{"compound": "LiPd intermetallic", "space_group": "P-6m2, #187", "system": "under biaxial strain of +3% in the (10-10) plane", "method": "r²SCAN", "lowest Γ-point phonon frequency excluding acoustic modes (imaginary reported as negative) [1/cm]": 150.2}
{"compound": "TiWAl6", "space_group": "C2/m", "method": "PET-OMat-S (machine-learned potential)", "lowest Γ-point phonon frequency excluding acoustic modes (imaginary reported as negative) [1/cm]": 147.8}
{"compound": "TiSiC2", "space_group": "Cm, #8", "method": "SevenNet-0 (machine-learned potential)", "isotropic shear modulus μ (Hill approximation) [GPa]": 60.96, "Hill Young's modulus E_H [GPa]": 165.4, "Poisson's ratio ν_H in the Hill approximation": 0.356, "polycrystalline P-wave velocity [km/s]": 8.780, "transverse acoustic velocity v_T in polycrystalline form [km/s]": 4.146, "θ_D from the mean sound velocity [K]": 611.8}
{"compound": "praseodymium nitride (PrN)", "space_group": "Fm-3m, #225", "method": "LDA", "DOS within ~0.2 eV of E_F [states/eV per atom]": 3.780, "Fermi-surface average of v_F [10⁵ m/s]": 0.638, "spin polarization P close to the Fermi level [%]": 92.27, "largest on-site spin moment [Bohr magnetons]": 1.669}
{"compound": "antifluorite Rb2Te", "space_group": "Fm-3m, #225", "method": "CHGNet 0.3.0 (machine-learned potential)", "B_0 [GPa]": 9}
{"compound": "CdPdAl2 intermetallic", "space_group": "Fm-3m, #225", "method": "PBEsol", "formation enthalpy [eV/atom]": -0.2}
{"compound": "lead hafnium titanium oxide (Pb3HfTi2O9)", "space_group": "Pmm2, #25", "method": "LDA+U", "theoretical E_gap [eV]": 2.4}
{"compound": "GeBiSbTe4", "space_group": "R-3m", "experiment": "band gap = 0.2 eV (trigonal)", "method": "HSE03", "theoretical minimum direct energy gap [eV]": 0.656}
{"compound": "YAuAl intermetallic", "space_group": "F-43m, #216", "method": "PBEsol", "remark": "without LO-TO splitting", "highest optical phonon frequency at Γ [1/cm]": 215}
{"compound": "GeTiCSn", "space_group": "Pmm2, #25", "method": "MACE-MPA-0 (machine-learned potential)", "remark": "doubtful: it relaxed to a cell whose proportions differ from the given one's by over 8%; without LO-TO splitting", "highest optical phonon frequency at Γ [1/cm]": 547}
{"compound": "holmium nickel antimonide (Ho5Ni2Sb)", "space_group": "I4/mcm, #140", "experiment": "volume = 23.85 Å³/atom (diffraction)", "method": "PBE", "volume [A^3/atom]": 24}
{"compound": "Zn6SeS2Te3", "space_group": "P31m, #157", "system": "under biaxial strain of +1.6% in the (0001) plane", "method": "PBEsol", "out-of-plane strain ε_⊥ for the (0001) orientation [%]": -0.909}
{"compound": "lithium germanide (Li2Ge5)", "space_group": "P4/mbm, #127", "method": "PET-OMAD-S (machine-learned potential)", "isotropic shear modulus μ (Hill approximation) [GPa]": 29.01, "Hill Young's modulus E_H [GPa]": 74.70, "single-crystal elastic constant C11 [GPa]": 89.80, "single-crystal elastic constant C12 [GPa]": 61.76, "single-crystal elastic constant C13 [GPa]": 26.20, "single-crystal elastic constant C33 [GPa]": 120.0}
{"compound": "Ba2ZrTiO6", "space_group": "Pmm2", "system": "started as Pm", "method": "PBE", "remark": "doubtful: it includes the strain energy of another functional's geometry", "energy difference ΔE with respect to the Pmm2 phase [meV atom⁻¹]": -0.05}
{"compound": "tetragonal BaNi2As2", "space_group": "I4/mmm, #139", "system": "1.5 GPa", "method": "PBE", "volume [A^3/atom]": 20}
{"compound": "C14 Laves phase TiFe2", "space_group": "P63/mmc", "experiment": "ordered moment = 1.4 μB (for Fe, the largest, on the 6h site, at 4 K)", "method": "WC", "DOS within ~0.4 eV of E_F [states/eV per atom]": 1.293, "spin polarization P close to the Fermi level [%]": -10.05, "largest on-site spin moment [Bohr magnetons]": 0.877}
{"compound": "La2WO6", "space_group": "I-42m", "method": "PBEsol", "remark": "doubtful", "electron effective mass [m₀]": 3.57}
{"compound": "ordered In0.5Ga0.5As0.75Sb0.25", "space_group": "Pm, #6", "method": "PBEsol+D3(BJ)", "formation enthalpy [eV/atom]": -0.1}
{"compound": "cesium silver yttrium fluoride (Cs2AgYF6)", "space_group": "I4/mmm, #139", "method": "PBE", "volume [A^3/atom]": 21}
{"compound": "ordered W0.25Mo0.75S1.25Se0.75", "space_group": "Cm, #8", "method": "PBE+D3(BJ)", "theoretical E_gap [eV]": 0.7}
{"compound": "B3 AlP", "system": "fixed GaP cell", "experiment": "unstrained AlP (F-43m): zone-centre TO phonon = 54.6 meV (300 K)", "method": "LDA", "remark": "without LO-TO splitting", "highest optical phonon frequency at Γ [1/cm]": 453}
{"compound": "SnHgTeSe", "system": "free-standing 2D crystal, uniaxial strain of -0.75% in the sheet plane, transverse to the shortest primitive vector", "method": "PBE", "in-plane strain perpendicular to the loading direction [%]": 0.354}
{"compound": "tin titanium molybdenum telluride (SnTiMoTe6)", "space_group": "Cm, #8", "method": "rev-vdW-DF2", "shortest bond length from Sn to its first coordination sphere [angstrom]": 2.951, "maximum first-shell Sn–neighbour separation r_max [angstrom]": 3.040}
{"compound": "NbGeO4", "space_group": "I-4m2, #119", "method": "PET-OMAD-S (machine-learned potential)", "lowest Γ-point phonon frequency excluding acoustic modes (imaginary reported as negative) [1/cm]": 148.7}
{"compound": "SnSi2C3", "space_group": "P3m1, #156", "method": "MACE-MPA-0 (machine-learned potential)", "volume [A^3/atom]": 12}
{"compound": "Zr9Fe7Ga14 intermetallic", "space_group": "Fm-3m, #225", "method": "PBE", "volume [A^3/atom]": 17}
{"compound": "MgAlCH", "space_group": "P4/mmm", "system": "-0.75% uniaxial strain along [110]", "method": "PBEsol", "lowest Γ-point phonon frequency excluding acoustic modes (imaginary reported as negative) [1/cm]": 188.7}
{"compound": "Al4SbPAs2", "space_group": "Pm", "system": "-0.75% uniaxial strain along [001]", "method": "PBEsol", "theoretical minimum direct energy gap [eV]": 0.617}
{"compound": "Sn2S3Se", "space_group": "Cm", "method": "HSE06+D3(BJ)", "theoretical E_gap [eV]": 1.3}
{"compound": "gadolinium manganese carbide (Gd3Mn2C6)", "space_group": "P6_3/m, #176", "method": "PBE+U", "largest on-site spin moment [Bohr magnetons]": 6.910}
{"compound": "vanadium niobium carbide (VNbC2)", "space_group": "P-6m2, #187", "method": "PBEsol", "B_0 [GPa]": 249}
{"compound": "hexagonal NiSe", "space_group": "P63/mmc", "system": "-1% biaxial strain in the (11-20) plane", "experiment": "unstrained NiSe (P63/mmc): volume = 15.51 Å³/atom (diffraction)", "method": "PET-MAD-S 1.6 (machine-learned potential)", "volume [A^3/atom]": 15}